compound; symmetry; case; theory; remark; result; experiment
CuAl3; No. 12; silicon-on-aluminum substitution (next to 8 Al and 4 Cu), 1 in every 27 substituted; RPBE; doubtful: it includes the strain energy of another functional's geometry; substitution energy E_sub 0.5 eV; -
Cu2As; No. 129; (001) facet, 11.9 Å thin film; PBE+D3(BJ); -; vacuum work function 4.7 eV; -
VN; No. 194; (10-10) facet, 7.1 Å thin film; DFT-PBE; -; vacuum work function 4.3 eV; VN (Fm-3m): work function 3.56 eV
TaN; P-62m; (10-10) surface, 7.4 Å film; revPBE; -; vacuum work function 4.2 eV; TaN (phase not stated): work function 4.3 eV (film, approximate, gate metal)
TeS3; No. 229; iodine-on-tellurium substitution, 1 in every 8 substituted; DFT-PBE; -; substitution energy E_sub 0.6 eV; -
alpha-RbC2N3; -; (100) facet, 8.6 Å thin film; HSE06@PBE; -; theoretical direct band gap 5.661 eV; -
Y2HfGeO7; Cm; (010) surface, 4.6 Å film; TPSS; -; ionization potential 4.9 eV; -
Ti2N2ClBr; No. 25; two-dimensional structure, 2L; r²SCAN+rVV10; doubtful; ionization potential 6.1 eV; -
Nb3MoS8; No. 8; two-dimensional structure, thickness 1 layer; PBE+D3(BJ); -; cleaving energy 0.6 J/m²; -
ordered InP0.6As0.4; No. 44; -; DFT-PBE; -; formation enthalpy -0.3 eV/atom; -
PtPdSi; No. 189; -; DFT-r2SCAN; -; electronic DOS in a window of about ±0.2 eV centered on the Fermi energy 0.179 states/eV per atom; -
Ag2Cu3Cl4Br; No. 160; (11-20) facet, 5.9 Å thin film; DFT (LDA); -; ionization potential 5.8 eV; -
NiFe; No. 166; (11-20) facet, 6.2 Å thin film; DFT-PBE; -; vacuum work function 3.8 eV; -
Janus SnSSe; P3m1; sheet, 1 layer; DFT (LDA); -; cleaving energy 0.2 J/m²; -
C15 CaAl2; -; germanium-on-aluminum substitution, 1 in every 16 substituted; DFT-PBE; -; substitution energy E_sub -0.2 eV; -
zinc blende ZnO; -; -; BLYP; -; cell volume per atom 13 Å³/atom; ZnO (P63mc): volume 11.90 Å³/atom (293 K, diffraction)
HfTiN; No. 31; (100) facet, 7.8 Å thin film; SevenNet-l3i5 (machine-learned potential); -; surface energy γ 1.6 J/m²; -
HfZrSi2O8; No. 119; aluminum-on-silicon substitution (site 1 of 2), 1 in every 6 substituted; DFT-PBE; doubtful: the moment doesn't fit the electron count, so bands are partly filled on this k-mesh; "total magnetization of the cell 0.759 μB; maximum local spin moment 0.077 μB"; -
CoCu; P4/mmm; -; DFT-PBE; doubtful: the cell and its end members may not have kept one structure; ΔE_mix vs. Fm-3m Cu and Fm-3m Co 163.9 meV per atom; -
PtPdGe2; Pmn21; (010) surface, 17.4 Å film; DFT-PBE; -; electronic DOS in a window of about ±0.2 eV centered on the Fermi energy 0.384 states/eV per atom; -
ordered NaCl0.5Br0.5; No. 166; (11-20) facet, 4.0 Å thin film; PBE+D4; -; electron affinity χ 2.1 eV; -
ordered In0.2Ga0.8As; No. 82; (100) facet, 4.6 Å thin film; DFT-r2SCAN; -; ionization potential 4.9 eV; -
Si4Ge3Sn; P3m1; -; GFN1-xTB (tight binding); -; electronic DOS in a window of about ±0.4 eV centered on the Fermi energy 0.137 states/eV per atom; -
Nb3InN4; No. 221; -; DFT-PBE; -; electronic DOS in a window of about ±0.4 eV centered on the Fermi energy 0.568 states/eV per atom; -
Ge; Ia-3; Ga substituting for Ge, 1 in 32; GFN1-xTB (tight binding); -; electronic DOS in a window of about ±0.4 eV centered on the Fermi energy 0.216 states/eV per atom; -
Cd3SSeTe; P3m1; -; revPBE; -; theoretical energy band gap 0.3 eV; -
PtSn4; Ccce; -; LAK; doubtful; electronic DOS in a window of about ±0.4 eV centered on the Fermi energy 0.318 states/eV per atom; -
Ni; -; thin film exposing the (111) face, thickness ≈ 12 Å; DFT-PBEsol; -; vacuum work function 5.2 eV; -
ordered InSe0.75S0.25; -; cadmium-on-indium substitution (site 4 of 4) in a sheet, 12.5% Cd doping; DFT-PBEsol; -; "geometric thickness (center to center of the outermost atoms) 5.346 Å; average bond length at the dopant site (4 nearest neighbors) 2.657 Å; per-atom area change ΔA/A0 2.609 %"; -
ordered In0.75Ga0.25P; No. 8; (010) facet, 10.2 Å thin film; DFT-r2SCAN; -; "average distance from each atom to its closest neighbor 2.442 Å; slab thickness between the outermost nuclei 8.792 Å; min. internuclear distance 2.307 Å"; -
6H-ZnS; No. 186; neutral vacancy on the zinc sublattice (site 2 of 3), S-rich environment, 36 atoms per supercell; PBE+D4; doubtful: it includes the strain energy of another functional's geometry; formation energy E_f 2.0 eV; -
OsCrSb3As; No. 6; -; DFT-r2SCAN; -; magnetic moment per atom 0.3 Bohr magnetons per atom; -